[PBE+U] Hg10NiEu2 in I4/mmm: largest spin moment on one atom = 6.760 μB
[revPBE0] CuFeAg2P2O8 in P-4 (remark: doubtful: it relaxed to a cell whose proportions differ from the given one's by over 8%): largest spin moment on one atom = 3.555 μB
[PBEsol+SOC] C6H18Cr2N12 in R-3, at 1 GPa: largest spin moment on one atom = 2.905 μB, largest orbital moment on one atom, in size = 0.024 μB
[DFT (r2SCAN)] rocksalt nickel oxide, spins ferromagnetic: largest spin moment on one atom = 1.688 μB [observed: NiO (rock salt, Fm-3m): ordered moment 2 μB (for Ni)]
[HSE12] LuNiO3 in Pnma, +2.25% shear strain between [010] and [100]: largest spin moment on one atom = 1.113 μB [observed: LuNiO3 (Pnma): ordered moment 1.4 μB (for Ni, the larger of two Ni sites' moments, at 2 K, by neutron diffraction, on a powder)]
[N12-SX] Sr2FeTaO6 in P4/mmm, +2% biaxial strain in the (001) plane: largest spin moment on one atom = 4.145 μB
[LAK] TiCsSe2 in C2/c, -3% biaxial strain in the (100) plane: largest spin moment on one atom = 0.884 μB
[DFT (r2SCAN)] hexagonal gadolinium oxysulfide, +1.5% biaxial strain in the (11-20) plane: largest spin moment on one atom = 6.754 μB [observed: unstrained Gd2O2S (P-3m1): ordered moment 6.78 μB (powder, for Gd, 1.8 K, magnetisation plateau above 12 T)]
[DFT (PBEsol)] RuK2I6 in Fm-3m: largest spin moment on one atom = 1.164 μB
[HSE12] ReRbO3Cl in P21/m: largest spin moment on one atom = 0.860 μB
[DFT (PBEsol)] Ba3Ce4O9 in R3: largest spin moment on one atom = 0.907 μB
[DD-RSH-CAM] ReCaF6 in R-3m: largest spin moment on one atom = 1.879 μB
[DFT (r2SCAN)] infinite-layer NiYO2 (remark: doubtful): largest spin moment on one atom = 0.868 μB
[OFR2] MnCa2O3 in Immm, +3.6% uniaxial strain along [010]: largest spin moment on one atom = 4.426 μB
[hybrid DFT (HSE06)] V2SnO6 in P-31m, spins ferromagnetic: largest spin moment on one atom = 0.984 μB
[r2SCANh] NiYKCl6 in P312: largest spin moment on one atom = 1.640 μB
[hybrid DFT (HSE06)] FePb2SeTe2 in C2/m: largest spin moment on one atom = 3.438 μB
[WC] CrCa2SbO6 in C2/m, spins 120° spiral: largest spin moment on one atom = 2.567 μB, energy relative to the parallel start = 12.25 meV per Cr atom [observed: CrCa2SbO6 (P21/c): ordered moment 2.6 μB (for Cr, low-temperature neutron powder diffraction)]
[DFT (PBEsol)] samarium arsenate in I41/a, +0.8% biaxial strain in the (001) plane: largest spin moment on one atom = 4.969 μB, energy relative to the unstrained cell = 1.239 meV/atom, mean in-plane stress, positive in tension = 1.974 GPa
[DFT (r2SCAN)] CuBa2Si2O7 in P-421m, at 2 GPa: largest spin moment on one atom = 0.700 μB
[PBEsol+SOC] iron in Fm-3m, +1% uniaxial strain along [111] (remark: doubtful): largest spin moment on one atom = 0.431 μB [observed: unstrained Fe (γ, Fm-3m): ordered moment 0.7 μB (for Fe, neutron diffraction)]
[BEEF-vdW] RhNiCsCl6 in P-31m, +4.5% shear strain between [11-20] and [1-100]: largest spin moment on one atom = 1.263 μB
[WC] CuFeBr2I2 in P1: largest spin moment on one atom = 3.434 μB
[hybrid DFT (HSE06)] CoMgC4N4Se4 in I-4: largest spin moment on one atom = 2.515 μB